First-principles data

rVV10 gives TiSn3Se8 in P2/m a lowest optical phonon frequency at Γ (imaginary shown as negative) of -82.17 1/cm.
PBEsol+D3(BJ) gives CsMg2Zn2As3 in Pmmm a calculated band gap E_g of 0.7 eV.
As measured, unstrained BeO (wurtzite, P63mc) has a band gap of 10.59 eV. revM11 predicts that α-beryllium monoxide (+1.2% strain applied along the [1-100] axis) has a calculated band gap E_g of 15.6 eV.
Experiment gives unstrained WSe2 (P63/mmc) a volume of 20.26 Å³/atom (diffraction). GFN1-xTB (tight binding) gives 2H-tungsten(IV) selenide in No. 194 ((0001)-plane biaxial strain: +1.5%) a mean atomic volume of 19 Å³/atom.
r²SCAN predicts that Zn6S5Se in No. 156 has a formation energy from the elements of -1.0 eV/atom.
PBEsol on HSE06 bands + spin-orbit coupling gives silicon monophosphide (SiP) in No. 164 a spherically averaged electron mobility μ_n (300 K) of 215.6 cm2/V·s, a μ_e,ab (300 K) of 191.5 cm2/V·s and an electron mobility μ_e in the c direction at 300 K of 264.0 cm2/V·s.
HSE06+D3(BJ) predicts that HfSn4S3Se7 in P3m1 has a calculated direct band gap of 1.514 eV.
When NiSi2 (Fm-3m) is measured, the plasma energy is 4.6 eV (Drude fit to optical constants). LDA predicts that CaF2-type nickel disilicide has a DOS within ~0.2 eV of E_F of 0.296 states/eV per atom, a mean Fermi velocity ⟨v_F⟩ of 6.779 10⁵ m/s, an orientationally averaged unscreened plasma frequency of 5.645 eV and a direction-averaged ρλ of 12.47 10⁻¹⁶ Ω m².
r²SCAN predicts that HfLu2Au in No. 123 has a mean atomic volume of 23 Å³/atom.
In experiments on NaC (Immm), the volume is 18.05 Å³/atom (diffraction). MS1 gives disodium acetylide (NaC) in No. 71 a mean atomic volume of 18 Å³/atom.
HSE06 gives InGaAl2Sb4 in No. 82 a calculated direct band gap of 1.289 eV, a directionally averaged hole effective mass (harmonic mean) of 0.144 mₑ, a Voigt–Reuss–Hill shear modulus of 30.66 GPa, a Hill-averaged Young's modulus of 76.93 GPa, an elastic constant C11 of 80.89 GPa and an elastic constant C12 of 37.78 GPa.
PBEsol predicts that Zn7Se4S2Te in No. 8 has an average electron effective mass of 0.11 mₑ.
SCAN+rVV10 predicts that Mg3SOSe in Cc has an excess enthalpy over a mechanical mixture of Cc Mg3S2Se and Cc Mg3O2Se of 47.52 meV atom⁻¹.
r²SCAN predicts that V2Ru2PtAu3 in No. 69 (remark: doubtful) has a formation energy from the elements of -0.1 eV/atom.
r²SCAN gives RuGa2Al6 in No. 189 a mean atomic volume of 16 Å³/atom.
LDA predicts that CsAgTe in No. 187 has a directionally averaged hole effective mass (harmonic mean) of 0.228 mₑ.